Computed values

Task: estimate the MACE-MPA-0 (machine-learned potential) result for the (001) surface of WMo2 (Fmmm) (13.3 Å film).
Answer: surface formation energy 2.9 J/m2

Q: What does DFT-PBEsol give for a (11$\bar{2}$0)-oriented surface of trigonal PtSeTe (P3m1, #156) (9.8 Å thin film)?
A: The average nearest-neighbor distance is 2.496 Å, the slab thickness d between the centres of the outermost atoms is 7.502 Å and the minimum interatomic distance is 2.429 Å.

Q: What does DFT-PBEsol give for Y2ScInN4 (P4mm)?
A: The a-axis lattice constant is 3.353 Å and the lattice parameter c is 9.385 Å.

Measurements on Mo0.5W0.5Se2 (monolayer, P63/mmc) find an optical gap of 1.65 eV (monolayer, 12 K, photoluminescence).
Task: estimate the HSE06@PBE result for a 2D form of monoclinic MoWSe$_4$ (C2/m, #12) (layer count 1).
Answer: calculated electronic band gap 2.0 eV

Task: estimate the DFT (r2SCAN) result for a neutral Ga vacancy (site 3 of 3) in monoclinic AlGa$_5$Sb$_6$ (P2, #3) (24-atom supercell, referenced to the pure elements).
Answer: formation energy E$_f$ 2.5 eV

Q: What does DFT-PBEsol give for C on the N site (site 2 of 3) in monoclinic Al$_2$Ga$_2$N$_3$As (Pm, #6) (8.33% C doping)?
A: The DOS within ~0.4 eV of E$_F$ is 0.059 states/eV per atom.

Task: estimate the revPBE result for a (100)-oriented surface of orthorhombic Nb$_2$AsP (Imm2, #44) (10.2 Å thin film).
Answer: DOS within ~0.2 eV of E$_F$ 0.609 states/eV per atom

Task: estimate the MACE-MPA-0 (machine-learned potential) result for Sr2Pd4As2SbP (P4mm).
Answer: atomic volume 21 Å^3/atom

Q: What does DFT (LDA) give for neutral H at an interstitial site in fcc copper (27-atom supercell, referenced to the pure elements) (remark: doubtful: it includes the strain energy of another functional's geometry)?
A: The formation energy E$_f$ is -0.1 eV.

Q: What does optB88-vdW give for orthorhombic PdTiSi$_2$ (Pmc2$_1$, #26)?
A: The DOS within ~0.2 eV of E$_F$ is 0.417 states/eV per atom.

Task: estimate the rSCAN result for a (11$\bar{2}$0)-oriented surface of rhombohedral zinc germanium nitride (ZnGeN$_2$) (R3m, #160) (9.7 Å thin film).
Answer: ionization potential (IP) 5.6 eV

Q: What does PBE+D3(BJ) give for Cu on the Zn site in rhombohedral zinc silicon nitride (ZnSiN$_2$) (R3m, #160) (1/7 substitution)?
A: The a-axis lattice constant is 3.044 Å, the lattice parameter c is 15.61 Å, the doped-site bond distance d$_{avg}$, averaged over the 4 nearest neighbours is 1.978 Å and the volumetric strain based on volume per atom is -0.678 %.

Task: estimate the PBE+D3(BJ) result for a neutral Bi-on-Sb antisite in Ag2Li4BiSb (P4/nmm) (32-atom cell, from the pure elements) (remark: doubtful: it includes the strain energy of another functional's geometry).
Answer: formation energy E$_f$ 0.3 eV

Q: What does DFT-PBEsol give for IrNiSi (P-62m)?
A: The DOS within ~0.4 eV of E$_F$ is 0.528 states/eV per atom.

Task: estimate the DFT (r2SCAN) result for a (100)-oriented surface of monoclinic magnesium metagermanate (MgGeO$_3$) (C2/m, #12) (6.2 Å thin film) (remark: doubtful: it includes the strain energy of another functional's geometry).
Answer: surface formation energy 0.4 J/m2

Task: estimate the DFT-PBE result for orthorhombic TiNb$_2$HfO$_8$ (Pmmm, #47) (remark: doubtful: it includes the strain energy of another functional's geometry).
Answer: ΔE$_f$ -2.8 eV per atom